DFT results

ThAu2Al2 [I4/mmm] / r2SCAN meta-GGA / V/N: 20.4 Å3/atom
trigonal Pd2Tl6S3 [P31m, #157] / r²SCAN+rVV10 / V/N: 24.6 Å3/atom
cubic ZrGa2 [Fd-3m, #227] / r2SCAN meta-GGA / V/N: 17.0 Å3/atom [expt.: ZrGa2 (Cmmm): volume 17.69 Å³/atom (diffraction)]
BaCuSb2 [P4/nmm] / r²SCAN+rVV10 / V/N: 28.6 Å3/atom
ZrGeTe3Se [Cmc21] / r²SCAN+rVV10 / V/N: 29.2 Å3/atom
BaCd2 [Imma] / r2SCAN meta-GGA / V/N: 31.8 Å3/atom
monoclinic Y4OsBr4 [C2/c, #15] / r2SCAN meta-GGA / V/N: 28.9 Å3/atom
CdGa2Ge2Te2Br2 [R-3m] / r²SCAN+D4 / V/N: 28.5 Å3/atom
triclinic Ca2TiSi3O10 [P-1, #2] / r2SCAN meta-GGA / V/N: 10.8 Å3/atom
tetragonal Lu3Ni2B2N3 [I4/mmm, #139] / r2SCAN meta-GGA / V/N: 11.3 Å3/atom
orthorhombic bromine(III) fluoride [P212121, #19] / r²SCAN+rVV10 / V/N: 15.3 Å3/atom [expt.: BrF3 (Cmc21): volume 16.07 Å³/atom (diffraction)]
orthorhombic BaCuInS3 [Cmcm, #63] / r2SCAN meta-GGA / V/N: 22.2 Å3/atom